Computed values

With GGA-PBEsol, we obtain for Ga2PAs in P-4m2 (on the lattice of In2PAs) (remark: doubtful) an elastic stiffness c44 of 36.25 GPa, a Voigt-Reuss-Hill Poisson ratio ν_VRH of 0.047, a longitudinal acoustic velocity (polycrystalline average) of 4.196 km/s, a transverse acoustic velocity v_T in polycrystalline form of 2.893 km/s and a Debye temperature derived from elastic moduli of 313.8 K. Calculations on HfZrC2 in P4/mmm, tetragonal with r²SCAN yield an average DOS within approximately ±0.2 eV of the Fermi level of 0.118 states/eV per atom, a G_Hill of 184.0 GPa, a Young's modulus (Voigt–Reuss–Hill average) of 440.2 GPa, an elastic stiffness c11 of 481.8 GPa, an elastic stiffness c12 of 129.4 GPa and an elastic stiffness c13 of 111.5 GPa. With PET-OMAD-S (machine-learned potential), we obtain for Mo2Co in Fm-3m, cubic (at p = 16 GPa) a volume of 14.3 A^3/atom. Calculations on WMoSTe3 in P3m1, trigonal ([1-100] axis strained uniaxially by +1.2%) with rVV10 yield a mean lateral strain ε_lat of -0.286 %. With GGA-PBEsol, we obtain for Ru2NiAl in Fm-3m (at 8 GPa) an average DOS within approximately ±0.2 eV of the Fermi level of 1.089 states/eV per atom and a ⟨v_F⟩ of 2.860 10⁵ m/s. Calculations on Sn2SSe3 in P-3m1, trigonal (ordered P-3m1 structure with 12% unlike-atom pairs) with DFT-LDA yield a volume of 23.8 A^3/atom. With GGA-PBE, we obtain for K2AuGaI6 in P4/mmm, tetragonal (with the lattice vectors of K2AuInI6) a calculated E_gap of 0.00 eV. With GGA-PBE, we obtain for rock-salt hafnium nitride in Fm-3m, cubic a ΔH_f of -1.68 eV per atom. Experiment gives it a formation enthalpy of -368.84 kJ/mol (298 K). Calculations on GeSi9 in Cm, monoclinic (at p = 6 GPa) with DFT-LDA yield an orientationally averaged effective hole mass (harmonic average) of 0.215 m₀. With DFT-LDA, we obtain for Sc2MnAlO6 in P4/mmm, tetragonal a volume of 9.3 A^3/atom. With GGA-PBEsol, we obtain for HfCo2 in Fd-3m, cubic a volume of 12.9 A^3/atom. As measured, HfCo2 (Fd-3m) has a volume of 13.68 Å³/atom (diffraction). With GGA-PBEsol, we obtain for BAlAsSb in Pmm2, orthorhombic ([010] axis strained uniaxially by +1%) a volume of 20.6 A^3/atom. With GGA-PBEsol, we obtain for PbHgSeTe in P3m1 a volume of 35.9 A^3/atom. Calculations on CdZnO2 in P-4m2 (+3% shear strain between [110] and [001]) with DFT-LDA yield an E_strain of 1.366 meV atom⁻¹ and a stress in shear of 1.117 GPa. Calculations on bismuth scandate in R3c, rhombohedral (biaxially strained by -1% in the (0001) plane) with HSE yield a calculated E_gap of 4.22 eV. Calculations on a sheet of BSb with GGA-PBEsol yield a conduction band minimum below the vacuum level of 4.25 eV. Calculations on HfZrCN in P4/mmm, tetragonal with AM05 yield a volume of 12.0 A^3/atom. Calculations on SnGeSi2O8 in Imm2 (at 10 GPa) with GGA-PBE yield an orientationally averaged effective hole mass (harmonic average) of 1.290 m₀. Calculations on Nb3Sn in Pm-3m with r²SCAN yield a ΔH_f of -0.13 eV per atom. Measurements on NbSn0.3333 (alloy, Pm-3n) find a formation enthalpy of -21.59 kJ/mol (298 K, Knudsen effusion mass spectrometry at high temperature). With GGA-PBE, we obtain for NiPt in P3m1, trigonal ((11-20)-layered antiferromagnetic order) (remark: doubtful) an average DOS within approximately ±0.4 eV of the Fermi level of 1.804 states/eV per atom. With EAM (force field), we obtain for L12 NiPd3 (with the lattice vectors of Al3Ni) an incompressibility of 113 GPa. Calculations on In4Ga2P3As3 in Cm, monoclinic (strained +3.6% in shear between [001] and [010]) with PET-OMat-S (machine-learned potential) yield an E_strain of 2.241 meV atom⁻¹ and a stress in shear of 0.757 GPa. With EAM (force field), we obtain for Co10Pd5Ni in Pm, monoclinic a lowest optical-branch frequency at the BZ center (negative for an imaginary mode) of 73.16 cm^-1. With GGA-PBEsol, we obtain for Sr3MgO4 in P4/mmm, tetragonal a G_Hill of 61.14 GPa, a Young's modulus (Voigt–Reuss–Hill average) of 151.2 GPa, an elastic stiffness c11 of 175.8 GPa, an elastic stiffness c12 of 61.96 GPa and an elastic stiffness c13 of 50.33 GPa.